[r2SCAN] ScNi4Hg (space group #216): bulk modulus K = 167 GPa
[r2SCAN] CrO(OH) (space group Pnma): bulk modulus K = 147 GPa [measured: CrO(OH) (Pmn21): bulk modulus = 191 GPa (300 K, synchrotron X-ray diffraction to 6.2 GPa)]
[r2SCAN+rVV10] Eu2CuZnSn2 (space group #156): bulk modulus K = 51 GPa
[r2SCAN] Li3TaS4 (space group #215): bulk modulus K = 12 GPa
[r2SCAN] WRe2Al (space group #225): bulk modulus K = 303 GPa
[r2SCAN] Sc2CuHg (space group #225): bulk modulus K = 93 GPa
[r2SCAN] Pd2Be (space group #139): bulk modulus K = 183 GPa
[r2SCAN] BaPdC2 (space group #129): bulk modulus K = 59 GPa
[r2SCAN] V6Ge2B (space group #189): bulk modulus K = 193 GPa
[r2SCAN] Pt9B (space group #162): bulk modulus K = 258 GPa
[r2SCAN] LaIrIn5 (space group P4/mmm): bulk modulus K = 77 GPa
[r2SCAN] NaLaSe2 (space group #141): bulk modulus K = 41 GPa
[r2SCAN+rVV10] CsInBiSb (space group #12): bulk modulus K = 20 GPa
[r2SCAN+rVV10] stannite Cu2ZnSnSe4: bulk modulus K = 68 GPa
[r2SCAN+rVV10] TlAgTe2 (space group #129): bulk modulus K = 35 GPa
[r2SCAN] YCdSn (space group #194): bulk modulus K = 63 GPa
[r2SCAN+rVV10] Tl2HgTe2 (space group #14): bulk modulus K = 19 GPa
[r2SCAN+rVV10] CsV2F7 (space group #63): bulk modulus K = 42 GPa
[r2SCAN] BaNiTiSeS2 (space group #63): bulk modulus K = 64 GPa
[r2SCAN] In2TiTeO8 (space group #3): bulk modulus K = 181 GPa
[r2SCAN+U] Be6Al2O9 (space group #8): bulk modulus K = 163 GPa
[r2SCAN] antifluorite Rh2As: bulk modulus K = 211 GPa
[r2SCAN] A-type Eu2O3: bulk modulus K = 132 GPa [measured: Eu2O3 (cubic C-type, Ia-3): bulk modulus = 142 GPa (powder, high-pressure synchrotron XRD)]
[r2SCAN] half-Heusler ScPdSb: bulk modulus K = 109 GPa